LDA predicts that AgGaSTe [R3m] (remark: doubtful: it includes the strain energy of another functional's geometry) has a formation energy of -0.16 eV/atom. HSE06 gives LaBaNO [R3m] a formation energy of -1.98 eV/atom. PBEsol predicts that Ca2LuPt7P3 [I-4m2] has a formation energy of -1.08 eV/atom. PBEsol gives L12 Ga3Lu a formation energy of -0.53 eV/atom. Experimentally, Ga3Lu (Pm-3m) has a formation enthalpy of -209 kJ/mol (high-temperature direct synthesis calorimetry).